| Crystal | Symmetry | System | measured | Functional | Remark | Result |
|---|---|---|---|---|---|---|
| TlF | Fm-3m | - | - | rVV10 | - | electron band mass 0.27 m_0 |
| SrMnZnF6 | P-31c | - | - | DFT-r2SCAN | - | magnetization M 0.56 μB per atom |
| NiPtCo2Fe2 | No. 38 | - | - | EAM (force field) | - | shear modulus (VRH average) 66.98 GPa; polycrystalline Young's modulus (Hill) 180.7 GPa; Hill-averaged Poisson ratio 0.349; longitudinal sound velocity vl (polycrystalline) 4.982 km/s; speed of sound (shear waves, polycrystal) 2.401 km/s; θD from elastic constants 355.8 K |
| CrB-type CaSi | No. 63 | - | - | DFT-PBEsol | - | frequency of the lowest Γ-point optical mode (negative values denote imaginary frequencies) 151.0 cm⁻¹ |
| Zr2CN | No. 69 | - | - | DFT-PBE | - | formation energy -1.52 eV/atom |
| Sn2GePb | P3m1 | - | - | PET-MAD-S 1.6 (machine-learned potential) | - | elastic stiffness coefficient c44 16.19 GPa |
| TiO2 | No. 62 | - | - | DFT (LDA) | doubtful: it includes the strain energy of another functional's geometry | energy difference ΔE vs. the rutile-type polymorph 91.36 meV/atom |
| Sn2CdO3 | - | ultrathin sheet, same cell size and shape as MgSn2O3 | - | DFT (LDA) | - | electron affinity 3.87 eV |
| SnCdCu2O4 | No. 12 | - | - | DFT-PBE | doubtful: the gap is so narrow that the bands may be crossed or inverted | computed lowest direct bandgap 0.333 eV |
| Ga2SeS | - | ultrathin sheet | - | DFT-PBE | doubtful | electron affinity 3.87 eV |
| RuHfN2 | No. 123 | - | - | DFT-PBE | - | magnetization M 0.10 μB per atom |
| Mg2Hg3Zn3S8 | P3m1 | +2% biaxial strain in the (0001) plane, other dimensions held | - | HSE06@PBE | - | computed lowest direct bandgap 1.253 eV |
| CoCu2 | Fm-3m | - | - | DFT-PBE | - | elastic stiffness coefficient c44 8.82 GPa; maximum local spin moment 1.612 μ_B |
| GeBi2SeTe3 | Imm2 | - | - | DFT-PBEsol | - | formation energy -0.10 eV/atom |
| rhombohedral NbLiO3 | No. 161 | -2% strain applied along the [1-100] axis | unstrained NbLiO3 (R3c): smallest direct gap 4.3 eV (single crystal, 298 K, direct transition) | HSE06@PBE | - | computed lowest direct bandgap 5.521 eV |
| 15R-ZnS | R3m | - | volume 19.85 Å³/atom (15-layer polytype, diffraction) | Stillinger-Weber (force field) | - | volume per atom 19.7 Å³ per atom |